Computed values

compound & symmetry & functional & V/N [Å³/atom] & measured \\
\hline
SiC (carborundum) & P6$_3$/mmc, no. 194 & DFT (PBEsol) & 8.4 & SiC (24-layer polytype, R3m): volume 10.37 Å³/atom (diffraction) \\
Hf2Se3S & Cm & PET-OMat-S+D3(BJ) (machine-learned potential) & 23.7 & - \\
IrCo3 & P-6m2 & SevenNet-l3i5 (machine-learned potential) & 12.2 & - \\
InB$_2$Al$_3$N$_6$ & P1, no. 1 & PET-OMat-S (machine-learned potential) & 10.2 & - \\